Calculated properties

compound, space group, case, functional, remark, volume [Å³ per atom], experiment
Ag4CuAl5, P-6m2, -, optB86b-vdW, -, 16.0, -
orthorhombic WB₂, Cmmm, -, r²SCAN, -, 8.7, WB2 (P6/mmm): volume 8.03 Å³/atom (diffraction)
antiperovskite Mn₃AgN, Pm3̄m, -, r²SCAN, not the ground state, 13.1, volume 12.99 Å³/atom (diffraction)
PtSi4C4Sn, P3m1, +0.5% biaxial strain in the (11-20) plane, r²SCAN, -, 12.8, -
K2InH5, P4/mmm, -, r²SCAN, -, 17.8, -
tetragonal KN₃, I4/mcm, -3% uniaxial strain parallel to [100], MS1, -, 16.8, unstrained KN3 (I4/mcm): volume 16.62 Å³/atom (diffraction)
cubic Sr₂NF, Fd3̄m, -, PET-MAD-S 1.6 (machine-learned potential), -, 19.0, -
trigonal SnSe, P3m1, "(0001) biaxial strain, ε = +2.4%", r²SCAN+rVV10, -, 31.1, unstrained SnSe (Fm-3m): volume 27.27 Å³/atom (diffraction)